DFT results

We ran r²SCAN on V4Ni in C2/m (on the lattice of V4Rh) and found that its density of states within about 0.2 eV of the Fermi energy is 1.342 states/eV per atom.
We ran BEEF-vdW on defect chalcopyrite Ga2CdS4 and found that its atomic volume is 24 Å^3/atom. Measurements on it find a volume of 22.37 Å³/atom (diffraction).
When MgAsPN4 in #9 is calculated with r2SCAN50+SOC, the theoretical direct gap Eg,dir is 7.201 eV.
We ran HSE06 on VAlO4 in #216 (-2% equibiaxial strain in (001)) and found that its atomic volume is 20 Å^3/atom.